Simulation summary

We ran r2SCAN on BeMgLaH₇ [P1] and found that its average volume per atom is 10.2 Å3/atom.
We ran r2SCAN on orthorhombic AgCsCl₂ and found that its net magnetic moment μ is 0.00 μB per atom.
We ran r²SCAN+rVV10 on VAgK₂Se₄ [Fddd] (nonmagnetic calculation) and found that its theoretical density is 4.10 g/cm^3 and its atomization energy per atom is 3.58 eV per atom.
We ran r²SCAN+rVV10 on Pt₃Tl₂Se₄ [P2/m] and found that its modulus of elasticity in shear is 17 GPa and its modulus of elasticity in tension is 46 GPa.
When NbThSCl₇ [P1̄] is calculated with r²SCAN+rVV10, the average volume per atom is 27.1 Å3/atom.
We ran r2SCAN on Mn₂SrH₆ [P6/mmm] and found that its largest atom-resolved magnetic moment is 2.94 Bohr magnetons, its saturation magnetization is 0.00 T, its spin polarization ratio at the Fermi energy (absolute value) is 0.0 % and its lowest energy among non-FM spin configurations, referenced to FM is -8 meV per magnetic atom.
We ran r2SCAN on In₂IrMg [P4₂/mnm] and found that its theoretical density is 8.49 g/cm^3, its energy above the convex hull of competing phases is -48 meV per atom, its atomization energy per atom is 3.79 eV per atom and its density of states at the Fermi level is 0.22 per eV per atom.
When SrLi₂SiO₄ [I4̄2m] is calculated with PBE, the net magnetic moment μ is 0.00 μB per atom.
We ran r²SCAN+rVV10 on PaCuCs₂Se₄ [Fddd] and found that its enthalpy of formation is -1.17 eV per atom.
We ran r²SCAN+U on IrNiF₆ [R3̄] and found that its volume expansion upon Li insertion is 6.1 %, its average Li intercalation voltage is 3.94 V, its average binding energy E_b of Li in the voids of the host lattice is 3.94 eV per atom, its number of Li atoms inserted per formula unit is 1 and its energy above competing phases after full Li insertion is 67 meV per atom.
We ran HSEsol on Ra₂SbCl [Fm3̄m] and found that its net magnetic moment μ is 0.00 μB per atom.
When PtLi₂H₄ [P4/mmm] is calculated with r2SCAN, the theoretical density is 5.44 g/cm^3, the energy above the convex hull of competing phases is -19 meV per atom, the atomization energy per atom is 3.08 eV per atom and the density of states at the Fermi level is 0.05 per eV per atom.
When FeCsF₄ [P6̄2m] is calculated with r²SCAN+U, the largest atom-resolved magnetic moment is 4.01 Bohr magnetons, the saturation magnetization is 0.00 T and the lowest energy among non-FM spin configurations, referenced to FM is -73 meV per magnetic atom.
When Ag2HgSI2 [Cmc21] is calculated with r2SCAN, the average volume per atom is 31.8 Å3/atom. Experimentally, it has a volume of 30.60 Å³/atom (diffraction).
We ran PBEsol, harmonic on HfSiP₂N₆ [C2/c] and found that its lowest non-acoustic phonon frequency at Γ using the PBEsol functional (negative values denote imaginary modes) is 107 cm^-1, its ω_max(Γ) (PBEsol, no NAC) is 1102 cm^-1, its lowest phonon frequency at cell-doubling q-points (PBEsol, negative if imaginary) is 102 cm^-1, its PBEsol frequency of the most unstable phonon mode (negative, or 0 if no mode is unstable) is 0 cm^-1, its maximum phonon frequency (PBEsol) is 1175 cm^-1 and its mean vibrational frequency calculated with the PBEsol functional is 561 cm^-1.
We ran r²SCAN+U on Fe₃Na₇O₁₀ [C2/m] and found that its enthalpy of formation is -1.58 eV per atom.
We ran r2SCAN on MnAcAsO [P4/nmm] and found that its net magnetic moment μ is 0.00 μB per atom.
We ran r2SCAN on BiRa₄AsO [P4/nmm] and found that its enthalpy of formation is -1.52 eV per atom.
We ran r²SCAN+U on pyroxene MnNaGe₂O₆ (element: Na) and found that its energy above hull (E_hull) of the Na-free host framework is 122 meV per atom.
We ran PBE on In₃Mg [R3̄m] and found that its K_0 is 36 GPa.
We ran r²SCAN+U fit to orders on NiMnTi2O6 [P1] (transition: Curie) and found that its Weiss temperature θ from a fit to spin-configuration energies is -48 K.
We ran HSE06 on GaNaTe₂ [I4/mcm] and found that its calculated bandgap energy is 0.93 eV.
We ran PBE on LiClO₄ [F4̄3m] and found that its theoretical density is 1.45 g/cm^3, its energy above the convex hull of competing phases is 76 meV per atom and its atomization energy per atom is 3.14 eV per atom. Measurements on LiClO4 (orthorhombic, Pnma) find a density of 2.43 g/cm³ (293 K).
When CoNa₂O₃ [C2/m] (double counting: following, kelvin: 600) is calculated with PBEsol+DMFT at 600 K, the magnetic-ion contribution to the states at the poorer edge of that gap is 0.0 %.